Calculated properties

With SCAN, we obtain for rock-salt RbF a total energy with respect to the Pm3̄m structure of -47.55 meV per atom.

Calculations on MgZnO₂ [Pmn2₁, No. 31] with MACE-MPA-0 (machine-learned potential) yield an atomic volume of 12.3 Å³ per atom.

Calculations on η2-AlCu (uniaxially strained by +4.5% along [001]) with TPSS yield a DOS within ~0.2 eV of EF of 0.215 states/eV per atom.

With LDA, we obtain for MnPtCo₂ [P4mm, No. 99] a DOS within ~0.2 eV of EF of 1.358 states/eV per atom, a spin polarisation in the vicinity of the Fermi level of -16.46 % and a maximum local spin moment of 2.825 Bohr magnetons.

With PBE, we obtain for Sc5AlN6 [P31m] a C13 of 102.6 GPa, a C33 of 247.6 GPa, a C44 of 128.5 GPa, a Poisson's ratio νH in the Hill approximation of 0.312, a longitudinal wave velocity of the polycrystalline aggregate of 8.402 km s⁻¹ and a vt (polycrystal) of 4.392 km s⁻¹.

Calculations on fcc Pt (at a pressure of 12 GPa) with r2SCAN yield a DOS within ~0.2 eV of EF of 1.650 states/eV per atom, an average vF of 4.610 10⁵ m/s and a m.p. of 2194 K. When Pt (Fm-3m) at ambient pressure is measured, the melting point is 2042 K (CRC Handbook value).

With r²SCAN+rVV10, we obtain for TaNb₅ [P2/m, No. 10] a computed Eg of 0.00 eV.

Calculations on SnSi₃O₈ [C2/m, No. 12] (at a pressure of 9 GPa) with WC yield a hole conductivity effective mass (directional harmonic mean) of 1.305 m_e.

Calculations on Zr₃NbC₄ [R3̄m, No. 166] (uniaxially strained by +1.2% along [11̄00]) with SevenNet-0 (machine-learned potential) yield an E_strained − E_unstrained of 1.831 meV per atom and a uniaxial stress (tension positive) of 3.903 GPa.

Calculations on NaLiBa₂As₂ [P6̄2m, No. 189] (biaxial ε∥ = -1.5%, (101̄0) plane) with PBE yield a unit cell dimension c of 9.340 Å, a crystal density of 4.331 g/cm³, a mean nearest-neighbour distance of 3.076 Å, a smallest first-neighbour distance of sodium of 3.068 Å, a maximum first-shell bond length around sodium of 3.796 Å and a strain along the (101̄0) plane normal of 1.552 %.

With LAK, we obtain for Hf₃NbO₈ [Cmmm, No. 65] (remark: doubtful) a DOS within ~0.4 eV of EF of 0.342 states/eV per atom.

With EAM (force field), we obtain for CoPt [Pmma, No. 51] (remark: without LO-TO splitting) a top zone-centre optical mode of 258 cm^-1.

With PW91, we obtain for W₂ZrN₃ [P3m1, No. 156] a DOS within ~0.4 eV of EF of 0.505 states/eV per atom.

With GW (G0W0@PBE), we obtain for SnSiO₄ [P6̄m2, No. 187] a computed Eg of 5.89 eV.

With PET-OMAD-S (machine-learned potential), we obtain for TaMo [P4/nmm, No. 129] an E_form of -0.12 eV per atom.

With PET-MAD-S 1.6 (machine-learned potential), we obtain for Cd2BiAsS6 [P-31c] an E_form of -0.34 eV per atom.

With PET-MAD-S 1.6 (machine-learned potential), we obtain for Li₈ZrO₆ [R3̄, No. 148] (at a pressure of 9 GPa) an atomic volume of 8.2 Å³ per atom.

Calculations on K2TlIn [F-43m] with MS2 yield a DOS within ~0.2 eV of EF of 0.233 states/eV per atom and an average vF of 5.806 10⁵ m/s.

Calculations on Fe₃Co₂ [C2/m, No. 12] (biaxial ε∥ = +2%, (010) plane) with PBE yield a lattice constant a of 9.164 Å, a cell length b of 2.775 Å, a unit cell dimension c of 6.473 Å, a crystal density of 8.097 g/cm³, a mean nearest-neighbour distance of 2.466 Å and a smallest first-neighbour distance of cobalt of 2.465 Å.

With PBEsol, we obtain for CaCu5-type YCo₅ a crystal density of 8.083 g/cm³, a mean nearest-neighbour distance of 2.461 Å, a lattice constant a of 4.834 Å, a unit cell dimension c of 3.894 Å and an average distance from the Co site to its first coordination shell of 2.403 Å. Experimentally, YCo5 (P6/mmm) has a density of 7.6 g/cm³ (X-ray density) and a = 4.947, c = 3.976 Å (CaCu5 type, powder, 293 K, graphical interpolation, not corrected for refraction, X-ray diffraction).

Calculations on WMo₂S₄Se₂ [P3m1, No. 156] (uniaxially strained by +0.75% along [11̄00]) with PBE yield a hole conductivity effective mass (directional harmonic mean) of 0.902 m_e.

Calculations on alpha-SnO (biaxial ε∥ = -0.75%, (001) plane) with PBE+D3(BJ) yield a lattice constant a of 3.808 Å, a unit cell dimension c of 4.782 Å, a crystal density of 6.451 g/cm³, a mean nearest-neighbour distance of 2.234 Å, a smallest first-neighbour distance of oxygen of 2.234 Å and a maximum first-shell bond length around oxygen of 2.234 Å. As measured, unstrained SnO (P4/nmm) has a density of 6.45 g/cm³ (given as specific gravity). As measured, unstrained SnO (tetragonal, PbO type, P4/nmm) has a = 3.799, c = 4.841 Å (X-ray powder diffraction).

With r2SCAN, we obtain for Pb2Ti2P3Cl3 [P-6m2] (at 1 GPa) a DOS within ~0.2 eV of EF of 0.309 states/eV per atom.

With PBE, we obtain for L10 NiFe [P4/mmm, No. 123] (biaxial ε∥ = +0.5%, (001) plane) (remark: without LO-TO splitting) a top zone-centre optical mode of 284 cm^-1.